DFT results

- Bi3 Cu1 Hf1 Ti1 (Pmm2, no. 25): DFT (PBEsol) density of states within about 0.2 eV of the Fermi level 0.707 states/eV per atom
- NaCl-type cadmium telluride: DFT (PBEsol) density of states within about 0.2 eV of the Fermi level 0.438 states/eV per atom, mean Fermi velocity 5.696 10⁵ m/s
- As2 Pt3 Zn3 (Pmm2, no. 25): DFT (PBEsol) density of states within about 0.2 eV of the Fermi level 0.432 states/eV per atom
- NaZn2 (Fd-3m), at 2.5 GPa: LDA+SOC (remark: doubtful) density of states within about 0.2 eV of the Fermi level 0.298 states/eV per atom
- In1 Na1 O1 (P4/mmm, no. 123): DFT (PBEsol) density of states within about 0.2 eV of the Fermi level 0.222 states/eV per atom
- As1 B1 Ga2 Sb2 (Imm2, no. 44): DFT (PBEsol) density of states within about 0.2 eV of the Fermi level 0.077 states/eV per atom
- B20 PtAl (P213): revPBE (remark: doubtful) density of states within about 0.2 eV of the Fermi level 0.172 states/eV per atom
- Bi1 O3 Rb1 (Pm-3m, no. 221): DFT (r2SCAN) density of states within about 0.2 eV of the Fermi level 0.367 states/eV per atom, shear modulus (Hill average) 80.08 GPa, Young's modulus (Hill average) 190.9 GPa, elastic constant C11 254.8 GPa, elastic constant C12 27.55 GPa, elastic constant C44 63.16 GPa
- Cs1 F3 Ti1 (Pm-3m, no. 221): DFT (LDA) density of states within about 0.2 eV of the Fermi level 0.627 states/eV per atom, spin polarisation near the Fermi level 99.98 %, largest spin moment on one atom 1.440 μB
- Pt1 Rh1 W6 (P4/mmm, no. 123), ε_biax = +2% in the (001) plane, all other strains zero: DFT (r2SCAN) density of states within about 0.2 eV of the Fermi level 0.882 states/eV per atom, energy relative to the unstrained cell 23.98 meV/atom, mean in-plane stress, positive in tension 11.86 GPa
- manganese aluminum boride MAB phase: WC density of states within about 0.2 eV of the Fermi level 0.523 states/eV per atom, spin polarisation near the Fermi level 20.70 %, largest spin moment on one atom 0.361 μB; vs experimental value: ordered moment 0.71 μB (for Mn, 1.6 K, neutron powder diffraction)
- platinum silicide (P63mc, no. 186): PW91 density of states within about 0.2 eV of the Fermi level 0.336 states/eV per atom, mean Fermi velocity 9.104 10⁵ m/s, energy relative to the P213 structure 50.65 meV/atom
- As4 Ga1 In4 P1 (I4mm, no. 107): DFT (PBE) density of states within about 0.2 eV of the Fermi level 0.560 states/eV per atom
- Al3 Li1 (I4/mmm, no. 139): DFT (PBE) density of states within about 0.2 eV of the Fermi level 0.345 states/eV per atom, mean Fermi velocity 10.68 10⁵ m/s, shear modulus (Hill average) 35.51 GPa, Young's modulus (Hill average) 89.56 GPa, elastic constant C11 122.4 GPa, elastic constant C12 26.33 GPa
- trigonal dititanium carbide (R-3m, no. 166): DFT (LDA) density of states within about 0.2 eV of the Fermi level 0.608 states/eV per atom, mean Fermi velocity 2.936 10⁵ m/s
- N2 Nb1 Ti1 (C2/m, no. 12), +1.5% [010] uniaxial strain: AM05 density of states within about 0.2 eV of the Fermi level 0.399 states/eV per atom, energy relative to the unstrained cell 2.663 meV/atom, uniaxial stress, positive in tension 5.743 GPa